Calculated properties

wurtzite indium phosphide was studied in r²SCAN, where its cell length a equals 4.167 Å, its c-axis length equals 6.842 Å, its mass per unit volume equals 4.706 g/cc, its mean NN distance equals 2.554 Å and its mean bond length at the P site for 4-fold coordination equals 2.556 Å. Measurements on InP (F-43m) find a density of 4.81 g/cm³. Measurements on InP (P63mc) find a = 4.142, c = 6.801 Å (nanostructure, X-ray diffraction).
Within r²SCAN, Ni substituting for Pd (Ni(Pd)) in Nb6VPd in I4/mmm, #139 (sublattice concentration 1/4) is found to have a cell length a of 4.594 Å, a c-axis length of 12.85 Å, an average of the 8 shortest interatomic distances from the doping site of 2.747 Å and a volume change per atom of -0.756 %.
YFeF6 in Fm-3m, #225 was studied in HSE, where its cell length a equals 8.211 Å, its mass per unit volume equals 3.104 g/cc, its mean NN distance equals 1.963 Å and its shortest interatomic distance d_min equals 1.934 Å.
Within r²SCAN, Al substituting for Zn (AlZn) (site 4 of 4) in Ir3Zn7 in P-1, #2 (sublattice concentration 1/21) is found to have a cell length a of 3.850 Å, a b lattice parameter of 5.296 Å, a c-axis length of 7.088 Å, an average of the 12 shortest interatomic distances from the doping site of 2.683 Å and a volume change per atom of 0.307 %.
Ti substituting for Mo (TiMo) in MgMoFe4 in F-43m, #216 (sublattice concentration 1/4) was studied in r²SCAN (remark: doubtful), where its cell length a equals 6.825 Å, its average of the 16 shortest interatomic distances from the doping site equals 2.869 Å and its volume change per atom equals -0.006 %.
Within r²SCAN, Cl substituting for B in IrB in P-6m2 (1 in 18) is found to have a cell length a of 3.095 Å, a c-axis length of 2.722 Å, an average of the 6 shortest interatomic distances from the doping site of 2.526 Å and a volume change per atom of 4.943 %.
Within r²SCAN, Ti3Zn2Ga in C2/m, #12 is found to have a cell length a of 3.997 Å, a b lattice parameter of 11.98 Å and a c-axis length of 3.824 Å.
HfZrSi2O8 in I-4m2 was studied in HSE, where its cell length a equals 6.588 Å, its c-axis length equals 5.959 Å, its mass per unit volume equals 5.829 g/cc, its mean NN distance equals 1.705 Å and its mean bond length at the Hf site for 8-fold coordination equals 2.183 Å.
Within GGA-PBEsol, Mn2Co4AlGe in R-3m, #166 is found to have a cell length a of 3.987 Å and a c-axis length of 19.54 Å.
Within r²SCAN, LuCo3B2 in P6/mmm, #191 is found to have a cell length a of 4.930 Å and a c-axis length of 2.962 Å. As measured, it has a = 4.959, c = 3.035 Å (298 K).
Within HSE, Ga substituting for B (site 2 of 2) in Al2B3N5 in I-4m2 (16.7% Ga) is found to have a cell length a of 2.809 Å, a c-axis length of 20.32 Å, an average of the 4 shortest interatomic distances from the doping site of 1.870 Å and a volume change per atom of 7.078 %.
HfTiAs in I4/mmm, #139 was studied in r²SCAN, where its cell length a equals 3.747 Å, its c-axis length equals 14.73 Å, its mass per unit volume equals 9.675 g/cc, its mean NN distance equals 2.694 Å and its mean bond length at the Hf site for 5-fold coordination equals 2.757 Å.
Within r²SCAN, S substituting for Se (SSe) in MnHgC4N4Se4 in P1, #1 (sublattice concentration 1/8) is found to have a cell length a of 4.782 Å, a b lattice parameter of 8.436 Å, a c-axis length of 8.437 Å, a d_avg (doped site to nearest atom) of 1.631 Å and a volume change per atom of -0.906 %.
Within r²SCAN, Ba3Ir4Ge4 in I-42m, #121 is found to have a cell length a of 7.865 Å and a c-axis length of 7.865 Å.
Within r²SCAN, tetragonal potassium niobate is found to have a cell length a of 3.977 Å. When it is measured, a = 3.997, c = 4.063 Å (tetragonal).
Hf substituting for Ti (HfTi) (14-fold site) in TiW in I4/mmm, #139 (sublattice concentration 1/16) was studied in r²SCAN, where its cell length a equals 4.513 Å, its c-axis length equals 12.83 Å, its average of the 14 shortest interatomic distances from the doping site equals 2.978 Å and its volume change per atom equals 0.807 %.